PBE+D3(BJ) predicts that Janus SnSSe (space group P3m1) has a computed smallest direct gap of 1.230 eV.
DFT (r2SCAN) predicts that GaIn$_2$P$_2$As (space group I-4m2) has a shear modulus (Hill average) of 37.26 GPa, a Young's modulus (Hill average) of 94.86 GPa, an elastic constant C11 of 127.0 GPa, an elastic constant C12 of 27.78 GPa and an elastic constant C13 of 52.55 GPa.
DFT (PBE) predicts that Bi$_2$AgRbO$_4$ (space group C2) has a density of 5.523 g/cm³, a mean distance to the nearest neighbour of 2.167 Å, a lattice constant a of 8.461 Å, a lattice constant b of 10.46 Å, a lattice constant c of 6.035 Å and a β of the conventional cell of 130.5 °.
DFT (PBE) predicts that CdZnS2 (space group P3m1) has a computed smallest direct gap of 1.451 eV.
Experiment gives unstrained CdTe (P63mc) a = 4.57, c = 7.47 Å. Experiment gives unstrained CdTe (wurtzite, P63mc) a density of 5.9 g/cm³ (300 K). DFT (PBE) predicts that hexagonal cadmium telluride (-1% isotropic strain within the (0001) plane) has a lattice constant a of 4.629 Å, a lattice constant c of 7.722 Å, a density of 5.563 g/cm³, a mean distance to the nearest neighbour of 2.852 Å, a shortest distance from Te to its first shell of neighbours of 2.852 Å and a longest distance from Te to its first shell of neighbours of 2.866 Å.
DFT (PBEsol) predicts that TiZr$_2$Ba$_3$O$_9$ (space group P4/mmm) has a volume of 14.0 Å³/atom.
DFT (r2SCAN) predicts that a freestanding sheet of HfZrSe$_3$Te has a work function of 5.04 eV.
DFT (PBE) gives Cd$_4$Se$_2$STe (space group Pmm2) (ε = +3% along [100], all other strain components zero) (remark: doubtful) a hole mass (harmonic mean over directions) of 0.150 m_e.
vdW-DF predicts that Tl$_6$Au$_4$Rb (space group P-6m2) (remark: doubtful: it includes the strain energy of another functional's geometry) has a formation energy of -0.06 eV/atom.
DFT (PBE) predicts that CaMnPt6Al3 (space group P63/mmc) has a volume of 16.4 Å³/atom.
rSCAN gives LaYSc2O6 (space group I-42m) (remark: doubtful) a hole mass (harmonic mean over directions) of 1.047 m_e.
DFT (PBE) gives CuCo$_5$ (space group P-3m1) (-1.6% isotropic strain within the (0001) plane) a volume of 10.8 Å³/atom.
DFT (PBEsol) gives TiTa3Co8 (space group P-4m2) (remark: doubtful) a net magnetic moment of 0.21 μB/atom.
DFT (LDA) gives Ga$_4$CuRu (space group Pmmm) a longest distance from Cu to its first shell of neighbours of 2.534 Å.
MACE-MPA-0 (machine-learned potential) predicts that PbRuSr$_2$O$_6$ (space group I4/m) has a lowest optical phonon at the zone centre (negative if imaginary) of -110.4 cm⁻¹.
As measured, Sb2SeTe2 (R-3m) has a volume of 30.32 Å³/atom (302 K, diffraction). DFT (LDA) gives tetradymite-type Sb2SeTe2 (space group R-3m) a volume of 29.5 Å³/atom.
DFT (PBE) gives VMn2Si2P10 (space group C2/c) a computed gap between filled and empty bands at the mesh's k-points, which can be wider than the band gap (0 if under 0.1 eV) of 0.00 eV.
DFT (r2SCAN) gives Bi$_3$LaO$_8$ (space group Cm) (+1.5% isotropic strain within the (100) plane) a mean electron effective mass of 1.84 m_e.
DFT (PBEsol) gives TiSi$_2$O$_6$ (space group C2) (+1% isotropic strain within the (100) plane) (remark: without LO-TO splitting) a highest zone-center phonon frequency of 1102 cm-1.
PBE+D3(BJ) predicts that VZrS$_4$ (space group P-6m2) (-0.5% isotropic strain within the (0001) plane) has a volume of 18.9 Å³/atom.
DFT (r2SCAN) predicts that GaBP2 (space group R3m) has a formation energy of -0.23 eV/atom.
SevenNet-l3i5 (machine-learned potential) gives CuGeO$_2$ (space group Cmc2$_1$) (remark: without LO-TO splitting) a highest zone-center phonon frequency of 537 cm-1.
DFT (PBEsol) gives Tl3AsS3 (space group R3m) (+2.25% shear strain between [0001] and [11-20]) a computed band gap of 0.70 eV.
DFT (PBEsol) predicts that ZnMgO$_2$ (space group P3m1) (-1.5% isotropic strain within the (0001) plane) (remark: without LO-TO splitting) has a highest zone-center phonon frequency of 549 cm-1.